Within PET-OMAD-S (machine-learned potential), diamond-cubic germanium is found to have a volume of 22.8 Å³/atom. Measurements on it find a volume of 22.64 Å³/atom (298 K, diffraction).
Within LAK, 2H-gallium phosphide (at 2 GPa) is found to have a volume of 20.6 Å³/atom. Experiment gives GaP (F-43m) at ambient pressure a volume of 20.24 Å³/atom (diffraction).
2H-silicon carbide was studied in non-SCC DFTB (tight binding), where its volume equals 10.6 Å³/atom. Experimentally, it has a volume of 10.34 Å³/atom (diffraction).
ordered In$_{0.5}$Ga$_{0.5}$N in P3m1 (P3m1-ordered, unlike-pair fraction 50%) was studied in DFT-PBEsol, where its volume equals 13.4 Å³/atom.
Within DFT (LDA), cubic cadmium sulfide in F$\bar{4}$3m is found to have a volume of 23.8 Å³/atom. In the lab, it shows a volume of 24.81 Å³/atom (diffraction).
rock-salt scandium nitride was studied in DFT-PBE, where its volume equals 11.4 Å³/atom. When it is measured, the volume is 10.94 Å³/atom (diffraction).
Zr$_{2}$N in P4$_{2}$/mnm was studied in MACE-MPA-0 (machine-learned potential), where its volume equals 16.3 Å³/atom.
thallium bismuth sulfide in R$\bar{3}$m (-3.6% uniaxial deformation along [11$\bar{2}$0]) was studied in PET-OMat-S (machine-learned potential), where its volume equals 27.3 Å³/atom. Experiment gives unstrained TlBiS2 (R-3m) a volume of 26.59 Å³/atom (295 K, diffraction).
AlTiSm$_{2}$O$_{6}$ in P4/mmm was studied in DFT-PBE, where its volume equals 11.4 Å³/atom.
Within DFT (LDA), rutile titanium dioxide in P4$_{2}$/mnm (-1% uniaxial deformation along [001]) is found to have a volume of 10.0 Å³/atom. Experiment gives unstrained TiO2 (P42/mnm) a volume of 10.39 Å³/atom (300 K, diffraction).
TaC in F-43m was studied in DFT-PBE, where its volume equals 14.1 Å³/atom. Measurements on TaC (Fm-3m) find a volume of 11.04 Å³/atom (diffraction).
orthorhombic palladium monosilicide was studied in PET-OMat-S (machine-learned potential), where its volume equals 15.1 Å³/atom. Measurements on it find a volume of 14.65 Å³/atom (diffraction).
Be$_{2}$PbGe$_{2}$ in P4/nmm was studied in PET-OMAD-S (machine-learned potential), where its volume equals 16.7 Å³/atom.
Within rev-vdW-DF2, ordered Sn$_{2.5}$Ge$_{0.5}$C$_{2}$ in R3m (biaxial ε$_{∥}$ = +0.75%, (0001) plane) is found to have a volume of 18.5 Å³/atom.
Within DFT (r2SCAN), NiCoRu$_{2}$Si$_{8}$ in Cm (-3% uniaxial deformation along [001]) is found to have a volume of 13.4 Å³/atom.
Within DFT-PBE, Cs2TiCl3Br3 in R3m is found to have a volume of 32.5 Å³/atom.
Within PET-OMAD-S (machine-learned potential), Bi$_{3}$La$_{5}$ in P6$_{3}$/mcm is found to have a volume of 33.2 Å³/atom.
MnReMoB$_{2}$ in Pnnm was studied in DFT-PBE, where its volume equals 10.5 Å³/atom.
GeBiSbSe$_{4}$ in I$\bar{4}$m2 was studied in PET-OMAD-S (machine-learned potential), where its volume equals 26.1 Å³/atom.
half-Heusler SnAuSc in F$\bar{4}$3m was studied in DFT (r2SCAN), where its volume equals 22.5 Å³/atom. In the lab, SnAuSc (F-43m) shows a volume of 22.04 Å³/atom (diffraction).
β-copper(I) chloride was studied in PBE+D3(BJ), where its volume equals 19.4 Å³/atom. Experiment gives it a volume of 21.25 Å³/atom (diffraction).
Within DFT-PBEsol, PbSn$_{2}$SiGe$_{4}$ in Pm is found to have a volume of 27.2 Å³/atom.
Within PET-OMAD-S (machine-learned potential), MoBaS$_{4}$ in I4$_{1}$/a is found to have a volume of 27.1 Å³/atom.
Within DFT-PBE, NbTaC in P3m1 (P3m1-ordered, unlike-pair fraction 30%) is found to have a volume of 14.0 Å³/atom.